Calculated properties

- YTlS2 in P63/mmc: PET-OMAD-S (machine-learned potential) average volume per atom 25.0 Å^3/atom
- FePtNi in P3m1, -0.5% biaxial strain in the (0001) plane: EAM (force field) average volume per atom 12.1 Å^3/atom
- Cu2MnGaSe4 in I-4, -1.6% biaxial strain in the (001) plane: DFT (PBE) average volume per atom 22.3 Å^3/atom
- InGa2Al2Sb5 in R3m, -2% biaxial strain in the (0001) plane: DFT (PBE) average volume per atom 30.4 Å^3/atom
- rock-salt CsCl in Fm-3m: PET-OMAD-S (machine-learned potential) average volume per atom 40.9 Å^3/atom [measured: volume = 43.24 Å³/atom (diffraction)]
- Cd2HgSeTe2 in P3m1: Stillinger-Weber (force field) average volume per atom 31.9 Å^3/atom
- GaSb-I: DFT-LDA average volume per atom 27.8 Å^3/atom
- GeSb2S4 in I-4m2: DFT (PBE) average volume per atom 23.4 Å^3/atom
- MoAl2 in I4/mmm: DFT (PBE) average volume per atom 15.5 Å^3/atom
- AlH3 in R-3c: DFT (PBE) average volume per atom 8.6 Å^3/atom [measured: AlH3 (Pnnm): volume = 9.52 Å³/atom (293 K, diffraction)]
- rock-salt YSe in Fm-3m, at 1 GPa: DFT (PBEsol) average volume per atom 22.8 Å^3/atom [measured: YSe (Fm-3m) at ambient pressure: volume = 23.76 Å³/atom (diffraction)]
- K2NiO2 in I4/mmm: PBE+U average volume per atom 20.5 Å^3/atom [measured: volume = 20.06 Å³/atom (diffraction)]